Crystal	Space group	System	Method	Magnetization M [μB/atom]	measured
MnNb$_{2}$Si$_{6}$	C222	-	PBE	0.10	-
PdCo	C2/m	-	r²SCAN	1.16	PdCo (alloy, Fm-3m): saturation moment per atom 1.165 μB (magnetic induction)
CrF$_{2}$	P2$_{1}$/c	(0 0 1) surface plane, t$_{film}$ = 4.7 Å	PBEsol	1.33	-
PtMnSb	F$\bar{4}$3m	(1 1 0) surface plane, t$_{film}$ = 11.0 Å	LDA	1.34	-
MnCdBr$_{4}$	-	2D sheet	PBE	0.83	-
Ni$_{4}$Pt$_{2}$Fe	R$\bar{3}$m	-	PBE	0.86	-
W4CrMoN6	P1	-	HSE06	0.28	-
CoFe$_{3}$	Immm	(0 1 0) surface plane, t$_{film}$ = 4.0 Å	r²SCAN	2.61	-